MS0 gives tetragonal Ag1 O2 Rb1 S1 Tl4 in P4/mmm, #123 a theoretical band gap of 0.00 eV.
SCAN+rVV10 predicts that a (100)-oriented monoclinic K1 Li1 Te2 Zn1 surface in C2/m, #12 (t_film = 6.0 Å) (remark: doubtful: it includes the strain energy of another functional's geometry) has a surface energy of 0.35 J/m².
HSE06 gives rhombohedral Au3 Ba1 Si1 in R3, #146 a density of states within about 0.4 eV of the Fermi level of 0.301 states/eV per atom.
PBEsol predicts that a (110)-oriented tetragonal N2 Sc1 Y1 surface in I4_1/amd, #141 (t_film = 6.6 Å) has an ionization energy of 3.09 eV.
SOGGA gives Si_In (site 1 of 2) in monoclinic Ba1 In2 O4 in P2_1/m, #11 (site fraction 1/8) (remark: doubtful: it includes the strain energy of another functional's geometry) a substitution energy of -0.97 eV.
rVV10 predicts that Au_Sn in 4H-SnS2 in P6_3mc, #186 (site fraction 1/18) has a net spin moment of the cell of 1 μB and a largest spin moment on one atom of 0.247 μB.
r2SCAN predicts that AgPt3Au4Al8 in P1 has a mean distance from Pt to its 11 nearest neighbours of 2.802 Å.
WC predicts that a (100)-oriented paramontroseite VO2 surface (t_film = 13.9 Å) has a density of states within about 0.2 eV of the Fermi level of 0.386 states/eV per atom, a spin polarisation near the Fermi level of 99.64 % and a largest spin moment on one atom of 1.120 μB.
HSE06 gives Pb substituting for V in CaV2O5 in P21/m (1 in 8) a substitution energy of 7.33 eV.
HSE06+D3(BJ) gives a free-standing 2D crystal of monoclinic Bi2 Sb4 Se3 Te6 in Cm, #8 (1 ML) (remark: doubtful: it includes the strain energy of another functional's geometry) a formation energy of -0.11 eV per atom.
AM05 gives a neutral F vacancy (4-fold site) in CaF2 in P-62m (54-atom cell) a net spin moment of the cell of 1 μB and a largest spin moment on one atom of 0.136 μB.
PET-OMAD-S (machine-learned potential) gives a (010)-oriented orthorhombic C1 Hf2 N2 Nb2 surface in Imm2, #44 (t_film = 11.1 Å) a surface energy of 1.70 J/m².
rev-vdW-DF2 predicts that a free-standing 2D crystal of 1T-SnSSe (layer count 5) (remark: doubtful) has an ionization energy of 6.56 eV.
PBEsol gives the (001) surface of ScIrO4 in P21/c (3.5 Å film) a theoretical band gap of 0.35 eV.
PET-MAD-S 1.6 (machine-learned potential) gives a (110)-oriented monoclinic Au3 Bi2 Sn2 surface in C2/m, #12 (t_film = 4.0 Å) a surface energy of 0.44 J/m².
GW (G0W0@r2SCAN) gives the (001) surface of CsBH4 in F-43m (14.4 Å film) (remark: doubtful) a theoretical band gap of 8.89 eV.
r2SCAN predicts that a (001)-oriented tetragonal Ir2 Ni1 O6 surface in P4_2/mnm, #136 (t_film = 9.2 Å) has a density of states within about 0.2 eV of the Fermi level of 0.434 states/eV per atom, a spin polarisation near the Fermi level of 55.39 % and a largest spin moment on one atom of 1.411 μB.
PBEsol predicts that Ba substituting for Sr in beta-SrSi2 in I41/amd (1 in 10) has a substitution energy of 0.13 eV.
HSE06 predicts that 1T-TaS2 in P-3m1, #164 has a density of states within about 0.4 eV of the Fermi level of 0.385 states/eV per atom.
LDA predicts that GeTiTe3 in R-3 has a formation energy of -0.37 eV per atom.
PET-MAD-S 1.6 (machine-learned potential) gives tetragonal Cu8 Sb1 in I4/mmm, #139 a shear modulus (Hill average) of 41.34 GPa, a Young's modulus (Hill average) of 111.0 GPa, an elastic constant C11 of 186.3 GPa, an elastic constant C12 of 71.63 GPa, an elastic constant C13 of 96.95 GPa and an elastic constant C33 of 158.5 GPa.
HISS gives ZnP2 in Pna21 a theoretical band gap of 2.48 eV. When ZnP2 (P41212) is measured, the band gap is 2.18 eV (single crystal, 293 K).
PBEsol predicts that a (100)-oriented orthorhombic Cu2 Si1 Te3 surface in Imm2, #44 (t_film = 6.3 Å) has a work function of 5.07 eV.
MS1 gives a sheet of TaMo4Se10 in P1 (2 layers) a density of states within about 0.2 eV of the Fermi level of 0.323 states/eV per atom.